Computed values

TiV3Sn2Ge2 (titanium vanadium tin germanide) (P3m1, trigonal) by DFT-r2SCAN (remark: doubtful) -> ΔH_f -0.07 eV atom⁻¹
corundum-type Ta2Mg4O9 (P-3c1, trigonal) by SevenNet-l3i5 (machine-learned potential) -> V/N 11.1 Å3/atom [experimental value: volume 10.82 Å³/atom (diffraction)]
ordered Mg0.25Cd0.25Zn0.5Se (I-42m, tetragonal) by BEEF-vdW -> ΔH_f -0.82 eV atom⁻¹
Mn2AlIn (P4/mmm) by DFT-HSE06 -> wavenumber of the lowest-lying optical phonon at the Brillouin zone centre (negative if imaginary) 127.0 cm⁻¹
W-Pt-Al-Cu compound W2Pt2AlCu (P2_1/m, monoclinic), -1% biaxial strain in the (001) plane by DFT-r2SCAN -> V/N 14.6 Å3/atom
Au-Sn compound Au5Sn (R32, rhombohedral), +3% biaxial strain in the (0001) plane, other dimensions held by DFT-PBEsol -> mean in-plane normal stress in the tension-positive convention 7.575 GPa
tin(IV) sulfide (R-3m, rhombohedral), +1.5% biaxial strain in the (10-10) plane, other dimensions held by vdW-DF -> average electron effective mass 0.58 m0
La-Ir-Cu compound LaIrCu (Imma, orthorhombic) by DFT-PBEsol (remark: without LO-TO splitting) -> top zone-centre optical mode 239 cm⁻¹
Ti-Co-Ni compound Ti6Co5Ni (Immm, orthorhombic) by PBEsol+DMFT -> largest screened d-shell local moment in the paramagnetic phase 0.451 μ_B, maximum instantaneous local moment of a d shell 1.629 μ_B, quasiparticle mass enhancement 1.588
Nb2CoSb (P21/m) by PBEsol+SOC -> net spin moment 0.21 μB per atom
WCdZnCaO6 (R3, rhombohedral) by DFT-HSE06 -> ΔH_f -2.05 eV atom⁻¹
Zr2Pt6B (zirconium platinum boride) (Fm-3m, cubic) by DFT-r2SCAN -> average DOS within approximately ±0.2 eV of the Fermi level 1.062 states/eV per atom